Calculated properties

formula & symmetry & system & method & remark & result & expt. \\
\hline
NiCr2Se4 & C2/m & - & DFT (r2SCAN) & - & energy of formation -0.69 eV/atom & - \\
Zn3P2S8 & P-4n2 & - & DFT (r2SCAN) & - & powder d 13.8 pm/V; largest d with pump and harmonic polarised alike 18.8 pm/V; Miller ratio 0.184 pm/V & - \\
BaPtGe$_{3}$ & I4mm, no. 107 & - & PBEsol with spin–orbit coupling & - & plasma energy 4.4 eV; root mean square Fermi speed 0.72 ×10⁶ m/s; coupling weighted logarithmic mean phonon energy 14 meV; coupling weighted root mean square phonon energy 17 meV; lambda times mean square phonon energy 98 meV²; phonon energy below which half of lambda lies 16 meV & - \\
In$_{7}$AlP$_{8}$ & F-43m, no. 216 & - & r2SCAN+rVV10 & - & mean phonon frequency (In) 123 cm-1; mean phonon frequency (Al) 288 cm-1; mean phonon frequency (P) 295 cm-1 & - \\
Li$_{6}$GeBr$_{8}$ & Fm-3m, no. 225 & - & DFT (r2SCAN) & - & rms displacement along one axis at 298 K (Li) 0.204 Å; rms displacement along one axis at 298 K (Ge) 0.133 Å; rms displacement along one axis at 298 K (Br) 0.136 Å & - \\
Be2GeSiN4 & I-4 & - & DFT (r2SCAN) & - & powder d 2.39 pm/V; largest d with pump and harmonic polarised alike 3.27 pm/V; Miller ratio 0.051 pm/V & - \\
Sr$_{3}$MnNb$_{2}$O$_{9}$ & P-3m1, no. 164 & - & r2SCAN+U & has imaginary modes & most imaginary phonon frequency -161 cm-1; highest phonon frequency 852 cm-1; highest longitudinal phonon frequency at gamma 845 cm-1 & - \\
TbP & Fm-3m & electrons & r2SCAN with spin–orbit coupling & The undoped crystal's own electrons and holes change the coefficient by 10 μV/K or more up to 10²⁰ per cm³ at 300 K, up to 10²⁰ at 600 K and up to 10²¹ at 900 K, and the second set's often at heavier doping and lower temperature too. Those values hang on the overlap, and on giving electrons and holes the same relaxation time. r2SCAN can close a real gap. In the DFT code and without spin-orbit coupling, HSE06 gives these bands no gap & Seebeck coefficient at 900 K (doping 1e+18 per cm³) -12 μV/K; Seebeck coefficient at 900 K (doping 1e+19 per cm³) -12 μV/K; Seebeck coefficient at 900 K (doping 1e+20 per cm³) -16 μV/K; Seebeck coefficient at 900 K (doping 1e+21 per cm³) -39 μV/K & - \\
Fe2SeS3 & Pm & at 300 K & DFT (r2SCAN) & - & median free path (heat carriers) 54 nm; median speed (heat carriers) 3.9 km/s; median lifetime (heat carriers) 13 ps & - \\
parkerite-type Rh$_{3}$Bi$_{2}$S$_{2}$ & - & holes & r2SCAN with spin–orbit coupling & The undoped crystal's own electrons and holes change the coefficient by 10 μV/K or more up to 10²¹ per cm³ at 300 K, up to 10²¹ at 600 K and up to 10²¹ at 900 K, and the second set's often at heavier doping and lower temperature too. Those values, of which some even have their sign reversed, hang on the overlap, and on giving electrons and holes the same relaxation time. r2SCAN can close a real gap & Seebeck coefficient at 900 K (doping 1e+18 per cm³) 1 μV/K; Seebeck coefficient at 900 K (doping 1e+19 per cm³) 1 μV/K; Seebeck coefficient at 900 K (doping 1e+20 per cm³) 1 μV/K; Seebeck coefficient at 900 K (doping 1e+21 per cm³) -3 μV/K & - \\
copper(II) trifluoromethanesulfonate & P-1, no. 2 & - & r2SCAN+rVV10 & - & volume 12.2 Å³/atom & volume 13.02 Å³/atom (diffraction) \\
NaHoS$_{2}$ & R-3m, no. 166 & - & DFT (r2SCAN) & - & isochoric specific heat at 298 K 0.369 J/(g K) & - \\